crystal  space group  system  theory  result  measured
Al2AsO8P  #82  -  PBEsol  unit-cell parameter a 7.184 angstrom; c-axis length 14.99 angstrom; mass density 2.472 g/cm3; average distance from each atom to its closest neighbor 1.636 angstrom; minimum first-shell distance around P 1.534 angstrom; longest P–X distance (X = first-shell neighbor) 1.535 angstrom  -
I6Li2Pd  #139  at 0.5 GPa  PBE  unit-cell parameter a 8.552 angstrom; c-axis length 8.733 angstrom; mass density 4.585 g/cm3; average distance from each atom to its closest neighbor 2.953 angstrom; minimum first-shell distance around I 2.668 angstrom; ΔV/V0 -2.838 %  -
BiCl3  #176  -  r²SCAN  electron effective mass 0.78 m_e  -
I2SeSi  #12  -  rev-vdW-DF2  formation enthalpy -0.14 eV/atom  -
NbO6Pb2Y  #225  -  r²SCAN  atomic volume 14.6 Å^3/atom  -
CaTlBi  F-43m  -  PBE+D3  average electron speed at the Fermi level 6.025 10⁵ m/s  -
SSeSn  -  ultrathin sheet, +0.75% uniaxial strain in its plane, at right angles to a shortest lattice vector  vdW-DF2  theoretical bandgap energy 0.71 eV  -
GeInSbTe4  #160  -  rVV10  atomic volume 31.6 Å^3/atom  -
ordered CdSe0.5Te0.5  #160  +2% biaxial strain in the (0001) plane, other dimensions held  PBE  theoretical bandgap energy 0.17 eV  -
B2 AuZn  Pm-3m  +2% biaxial strain in the (001) plane  PBE  atomic volume 16.3 Å^3/atom  unstrained AuZn (Pm-3m): volume = 15.48 Å³/atom (diffraction)
Hf2Ru2AsP  P-6  -1% biaxial strain in the (0001) plane  SevenNet-0 (machine-learned potential)  energy difference ΔE with respect to the unstrained lattice 1.591 meV per atom; mean in-plane stress (negative in compression) -1.609 GPa  -
C3Ge4Si  #25  -  r²SCAN  atomic volume 14.4 Å^3/atom  -
β-O2Pb  -  -  PBE  min. optical phonon freq. at Γ (imag. as negative) 43.88 1/cm  -
PtS2  -  sheet, on the lattice of PtSe2  PBE  average distance from each atom to its closest neighbor 2.444 angstrom; separation of the outermost nuclei along the surface normal 2.277 angstrom; average S-site bond length (3 nearest neighbors) 2.444 angstrom  -
tetragonal SiS2  I-42d  -  GW (G0W0@PBE)  theoretical bandgap energy 4.65 eV  -
NiRu3  #47  -  r²SCAN  theoretical bandgap energy 0.00 eV  -